According to HSEsol, a (110) surface slab of MnNi2Al3 (about 8 Å thick, with Zn for the outermost Al) has an electronic DOS in a window of about ±0.2 eV centered on the Fermi energy of 0.294 states/eV per atom and a highest spin magnetic moment among all atomic sites of 4.141 μB. According to SCAN+rVV10, the (100) surface of SrIr2Si2 [P4/nmm] (6.2 Å film) has a WF of 3.89 eV. According to TM, monoclinic CaAg2GeS2Se2 [C2] has a directional harmonic mean hole mass ⟨1/mh*⟩⁻¹ of 0.409 m_e. According to HSE06, the (11-20) surface of K4MgCdSn2 [P-6m2] (13.0 Å film) has a calculated lowest direct bandgap of 0.225 eV. According to vdW-DF3-opt1, rhombohedral Ta3In2Se6(10-11) surface [R32] (10.1 Å film) has a WF of 4.28 eV. According to r2SCAN, a (010) film of CdNiF4 (about 10 Å thick ({110} on the underlying tetragonal axes), with Cl for the outermost F) has a calculated bandgap energy of 1.46 eV. At the PET-OMat-S (machine-learned potential) level, monoclinic CuAg3Cd2Ge2S4Se4 [C2] shows a VRH shear modulus G of 17.61 GPa, an E_Hill of 47.47 GPa, a highest phonon frequency at q = 0 for the cell used in the calculation of 329.4 cm⁻¹, a Cu2CdGeS2Se2–Ag2CdGeS2Se2 mixing energy (Fmm2 endmembers as reference) of 4.908 meV atom⁻¹, a Poisson's ratio νH in the Hill approximation of 0.348 and a polycrystalline longitudinal elastic wave velocity vl of 3.850 km s⁻¹. At the r2SCAN+D3(BJ)-ATM level, tetragonal CaSiN2(110) surface [I-42d] (3.7 Å film) shows a surface energy of 1.78 J/m^2. At the rVV10 level, a two-dimensional structure of hexagonal NiO2 [P63mc] (2 layers) shows a valence band maximum below the vacuum level of 8.13 eV. At the r2SCAN level, monoclinic MoW4Al [C2/m] shows a calculated bandgap energy of 0.00 eV. According to LDA, a sheet of Sn2SSe3 [P2/m] (1 layer) (remark: doubtful) has an E_vac − E_CBM of 5.62 eV. At the HSE06 level, tetragonal CaGe3 [I4/mmm] shows a calculated bandgap energy of 0.00 eV. As measured, it has a band gap of 0 eV (a metal, no gap). According to r2SCAN, the (010) surface of AuBi [Fddd] (9.1 Å film) has a WF of 4.39 eV. At the BEEF-vdW level, tetragonal Mn2IrRhCo2Al2 [P-4m2] shows an electronic DOS in a window of about ±0.4 eV centered on the Fermi energy of 0.596 states/eV per atom, a spin polarization around the Fermi energy of 71.27 % and a highest spin magnetic moment among all atomic sites of 2.968 μB. According to r2SCAN, the neutral Vac_Hf defect (site 2 of 2) in trigonal Pb3Hf2SnO9 [P3m1] (30-atom cell) has an average outward relaxation of the first-neighbor shell around the defect of 0.133 Å and a largest displacement magnitude among host-lattice atoms of 0.788 Å. At the PBEsol level, monoclinic MnPt6Ni5(001) surface [P2/m] (6.5 Å film) shows a surface energy of 2.01 J/m^2. At the mBEEF level, trigonal InSiO3(11-20) surface [P-31m] (9.5 Å film) (remark: doubtful: it includes the strain energy of another functional's geometry) shows a surface energy of 0.92 J/m^2. At the PBEsol level, trigonal BaSr2Fe2PbO9 [P-3m1] shows an electronic DOS in a window of about ±0.4 eV centered on the Fermi energy of 0.301 states/eV per atom, a spin polarization around the Fermi energy of -33.01 % and a highest spin magnetic moment among all atomic sites of 2.889 μB. According to PBEsol, AgBO2 [C2/c] (remark: without LO-TO splitting) has a maximum zone-center phonon frequency (no LO-TO splitting) of 1221 cm⁻¹. At the vdW-DF-cx level, orthorhombic Ca3FeN3 [Cmcm] shows an electronic DOS in a window of about ±0.4 eV centered on the Fermi energy of 0.393 states/eV per atom, a spin polarization around the Fermi energy of 12.64 % and a highest spin magnetic moment among all atomic sites of 1.962 μB. According to PBEsol, Ir substituting for Co (site 3 of 3) in Mn3Co5Ni2 [P4/mmm] (10% Ir) (remark: not the ground state) has a unit cell dimension a of 2.457 Å, a c of 17.52 Å, an average distance from the impurity site to the 12 nearest atoms of 2.494 Å and a change in cell volume per atom of 2.254 %. According to PET-MAD-S 1.6 (machine-learned potential), the neutral Vac_Pd defect (13-fold site) in monoclinic Pd3Ag2Al [C2/m] (36-atom cell, from the pure elements) has an E_f of 1.42 eV. At the PBEsol level, the neutral Vac_Hf defect in trigonal Hf3Zr3IrSb2 [P31m] (27-atom cell, from the pure elements) shows an E_f of 2.78 eV. According to r2SCAN+D3(BJ)-ATM, orthorhombic Cd5S3SeTe(010) surface [Imm2] (6.4 Å film) (remark: doubtful: it includes the strain energy of another functional's geometry) has a surface energy of 0.50 J/m^2. At the rev-vdW-DF2 level, the In_Te defect in cubic Te [Pm-3m] (1 in 64) shows an electronic DOS in a window of about ±0.4 eV centered on the Fermi energy of 0.571 states/eV per atom. According to HSE06, tetragonal InSn2Se4 [I-42d] has a calculated bandgap energy of 0.00 eV. According to PET-OMat-S (machine-learned potential), orthorhombic Sc2Mn2FeCo3C2 [Fmmm] has a VRH shear modulus G of 86.75 GPa, an E_Hill of 224.8 GPa, a highest phonon frequency at q = 0 for the cell used in the calculation of 662.7 cm⁻¹, a ScMnCo2C–ScMnFe2C mixing energy (P4/mmm endmembers as reference) of -4.341 meV atom⁻¹, a Poisson's ratio νH in the Hill approximation of 0.296 and a polycrystalline longitudinal elastic wave velocity vl of 6.706 km s⁻¹. According to r2SCAN, hexagonal TiB2(10-11) surface (12.1 Å film) has a nearest-neighbor distance averaged over all atoms of 1.929 Å, a separation of the film's two opposite outermost atomic planes of 10.66 Å and a minimum distance between any two atoms of 1.706 Å. According to PET-OMat-S (machine-learned potential), the (010) surface of Ba3Ga2Ge2 [Immm] (5.0 Å film) has a surface energy of 0.44 J/m^2. At the r2SCAN level, monoclinic NiGeP3(010) surface [Cc] (5.3 Å film) shows a nearest-neighbor distance averaged over all atoms of 2.186 Å, a separation of the film's two opposite outermost atomic planes of 3.756 Å and a minimum distance between any two atoms of 2.099 Å. At the LDA level, the Sb_Pt defect in monoclinic CsHPtF6 [C2] (1 in 4) shows a M_tot per cell of 1 μB and a highest spin magnetic moment among all atomic sites of 0.304 μB. According to HISS, monoclinic CuBSSe(010) surface [Cc] (10.8 Å film) has a calculated bandgap energy of 2.73 eV.